1. wolframite-type nickel molybdate, +2.4% [100] uniaxial strain, lateral dimensions fixed: PET-OMat-S (machine-learned potential) (remark: not the ground state; without LO-TO splitting) maximum zone-center phonon frequency (no LO-TO splitting) 785 cm-1 [observed: unstrained NiMoO4 (P2/c): highest zone-centre phonon = 852 cm⁻¹ (polycrystal, 295 K, Raman spectroscopy)]
2. 2H delafossite silver aluminate: PBEsol (remark: without LO-TO splitting) maximum zone-center phonon frequency (no LO-TO splitting) 782 cm-1 [observed: AgAlO2 (3-layer polytype, R-3m): highest zone-centre phonon = 711 cm⁻¹ (powder, Raman)]
3. CsScS2O8 in No. 164, cell parameters taken from RbScS2O8: PBEsol (remark: without LO-TO splitting) maximum zone-center phonon frequency (no LO-TO splitting) 1249 cm-1
4. silver dicyanamide in No. 62, ε_[001] = -1%, uniaxial: r2SCAN (remark: without LO-TO splitting) maximum zone-center phonon frequency (no LO-TO splitting) 2353 cm-1
5. CrCo2Zn in No. 225: PBEsol (remark: without LO-TO splitting) maximum zone-center phonon frequency (no LO-TO splitting) 263 cm-1
6. Ba4Hf3O10 in No. 139, +0.75% shear deformation between [100] and [001]: HSE06 (remark: without LO-TO splitting) maximum zone-center phonon frequency (no LO-TO splitting) 714 cm-1
7. Au2Bi2O2SSe in P4mm: r2SCAN+rVV10 (remark: without LO-TO splitting) maximum zone-center phonon frequency (no LO-TO splitting) 421 cm-1
8. MgSb4O8 in No. 2: PBEsol (remark: without LO-TO splitting) maximum zone-center phonon frequency (no LO-TO splitting) 606 cm-1
9. Hf2Pd3Ag in No. 99: HSE06 (remark: without LO-TO splitting) maximum zone-center phonon frequency (no LO-TO splitting) 187 cm-1
10. Nb3W in No. 223, +1.12% shear deformation between [001] and [110]: PBEsol (remark: without LO-TO splitting) maximum zone-center phonon frequency (no LO-TO splitting) 257 cm-1
11. MgIn2Te4 in P-42m: PBEsol (remark: without LO-TO splitting) maximum zone-center phonon frequency (no LO-TO splitting) 263 cm-1
12. InGaN2 in No. 156, pressure: 6 GPa: r2SCAN (remark: without LO-TO splitting) maximum zone-center phonon frequency (no LO-TO splitting) 694 cm-1
13. L12 zirconium trialuminide: vdW-DF3-opt1 (remark: without LO-TO splitting) maximum zone-center phonon frequency (no LO-TO splitting) 323 cm-1
14. K2AlInTe4 in No. 121: HSE06 (remark: without LO-TO splitting) maximum zone-center phonon frequency (no LO-TO splitting) 309 cm-1
15. Ba2Zn2SiSn in P-6m2: vdW-DF (remark: without LO-TO splitting) maximum zone-center phonon frequency (no LO-TO splitting) 214 cm-1
16. In2Ga2BAs5 in I-4m2, +4.5% uniaxial strain along [110], other dimensions held: GAM (remark: without LO-TO splitting) maximum zone-center phonon frequency (no LO-TO splitting) 485 cm-1
17. TaSi2C3 in No. 156, ε_[0001] = +2%, uniaxial: MACE-MPA-0 (machine-learned potential) (remark: without LO-TO splitting) maximum zone-center phonon frequency (no LO-TO splitting) 706 cm-1
18. TaCuNi in No. 194: HISS (remark: without LO-TO splitting) maximum zone-center phonon frequency (no LO-TO splitting) 248 cm-1
19. Sn2GePb5 in No. 6, (001) plane strained biaxially by +4.5%: r2SCAN (remark: without LO-TO splitting) maximum zone-center phonon frequency (no LO-TO splitting) 163 cm-1
20. MgSc3Mn2 in No. 123: r2SCAN (remark: doubtful: it relaxed to a cell whose proportions differ from the given one's by over 8%; without LO-TO splitting) maximum zone-center phonon frequency (no LO-TO splitting) 257 cm-1
21. Al2CS in No. 122: r2SCAN (remark: without LO-TO splitting) maximum zone-center phonon frequency (no LO-TO splitting) 767 cm-1
22. TiPt5 in Cmmm: PBEsol (remark: without LO-TO splitting) maximum zone-center phonon frequency (no LO-TO splitting) 235 cm-1
23. TiMo6 in R-3m: PET-OMat-S (machine-learned potential) (remark: without LO-TO splitting) maximum zone-center phonon frequency (no LO-TO splitting) 273 cm-1
24. inverse perovskite Sr3PbO: PET-OMAD-S (machine-learned potential) (remark: without LO-TO splitting) maximum zone-center phonon frequency (no LO-TO splitting) 242 cm-1
25. PbZn3SSe3 in No. 8: PBEsol (remark: without LO-TO splitting) maximum zone-center phonon frequency (no LO-TO splitting) 328 cm-1
26. vanadium pentafluoride in No. 9, pressure: 1 GPa: rVV10 (remark: without LO-TO splitting) maximum zone-center phonon frequency (no LO-TO splitting) 798 cm-1
27. wurtzite magnesium selenide: r2SCAN+D3(BJ)-ATM (remark: without LO-TO splitting) maximum zone-center phonon frequency (no LO-TO splitting) 300 cm-1
28. TiNbRu3Ga in No. 38, ε_[001] = -3%, uniaxial: PBEsol (remark: without LO-TO splitting) maximum zone-center phonon frequency (no LO-TO splitting) 290 cm-1
29. Ag7Sn in No. 225: GAM (remark: without LO-TO splitting) maximum zone-center phonon frequency (no LO-TO splitting) 163 cm-1
30. Nb3CrC4 in Pm-3m, +2% biaxial strain in the (001) plane, other dimensions held: r2SCAN (remark: without LO-TO splitting) maximum zone-center phonon frequency (no LO-TO splitting) 601 cm-1
31. PdAuIn2 in No. 123: vdW-DF3-opt2 (remark: without LO-TO splitting) maximum zone-center phonon frequency (no LO-TO splitting) 149 cm-1
32. MgGeAs2 in I-42d, at 1.5 GPa: r2SCAN (remark: without LO-TO splitting) maximum zone-center phonon frequency (no LO-TO splitting) 304 cm-1